First-principles data

Task: estimate the PET-MAD-S 1.6 (machine-learned potential) result for WMoP₃Sb [Cm] (remark: without LO-TO splitting).
Answer: maximum zone-center phonon frequency (no LO-TO splitting) 434 1/cm

Task: estimate the PBEsol result for Sc3Ga2AlN6 [Cm].
Answer: mean atomic volume 12.4 Å³ per atom

Q: What does rev-vdW-DF2 give for rhombohedral Zr$_{2}$Si$_{3}$C$_{3}$Sn$_{2}$ [R3m]?
A: The mean atomic volume is 16.4 Å³ per atom.

Task: estimate the PBEsol result for monoclinic SiO$_{2}$ [Cc] (+1.2% [100]/[010] shear strain).
Answer: conduction-band effective mass 0.56 m₀
In the lab, SiO2 (amorphous) shows an electron mass of 0.5 m_e (film, tunnelling effective mass, thermally grown thin oxide, Fowler-Nordheim tunnelling).

Q: What does r2SCAN give for a sheet of BiSbTe3 (remark: doubtful)?
A: The ionization potential (IP) is 5.30 eV.

Task: estimate the PBE+D3 result for trigonal SnSi$_{5}$C$_{6}$ [P3m1].
Answer: conduction-band effective mass 0.47 m₀

Q: What does PET-MAD-S 1.6 (machine-learned potential) give for rhombohedral Sb [R-3m] (+2.25% biaxial strain in the (0001) plane, other dimensions held)?
A: The E$_{strained}$ − E$_{unstrained}$ is 9.966 meV atom⁻¹ and the avg. in-plane stress (+ = tension) is 2.193 GPa.

Q: What does HSE06@PBE give for tetragonal Zr$_{3}$GeO$_{8}$ [I$\bar{4}$2m] (+2% [110] uniaxial strain)?
A: The computed energy gap is 5.85 eV.

Q: What does HSE06@PBE give for tetragonal RbGaH$_{4}$ [I$\bar{4}$m2]?
A: The computed energy gap is 4.92 eV.

Q: What does PBE give for a nanosheet of NbOS (under an in-plane biaxial strain of +1.2%)?
A: The computed energy gap is 0.00 eV.

Q: What does PBEsol give for monoclinic Ti$_{5}$NbN$_{6}$ [C2/m] ((001) biaxial strain, ε = -3%)?
A: The maximum distance from Nb to its first-shell neighbors is 2.170 Å and the strain along the (001) plane normal is 2.027 %.

Task: estimate the PBE result for trigonal SrAl$_{2}$NbO$_{6}$ [P$\bar{3}$m1].
Answer: density of states within about 0.2 eV of the Fermi energy 0.494 states/eV per atom

Q: What does PBEsol give for rhombohedral ScInGa$_{2}$O$_{6}$ [R3]?
A: The bulk modulus is 194 GPa.

Q: What does PBE give for orthorhombic InGaPAs [Pmm2] ((100) biaxial strain, ε = +0.5%)?
A: The maximum distance from P to its first-shell neighbors is 2.581 Å and the strain along the (100) plane normal is -0.282 %.

Task: estimate the r2SCANh result for h-BN.
Answer: computed min. direct gap 4.900 eV
Experiment gives BN (hexagonal (layered), P63/mmc) a smallest direct gap of 6.42 eV (film, 300 K, photocurrent excitation spectroscopy).

Q: What does LAK give for trigonal In$_{4}$Al$_{2}$N$_{3}$As$_{3}$ [P3m1]?
A: The computed energy gap is 0.00 eV.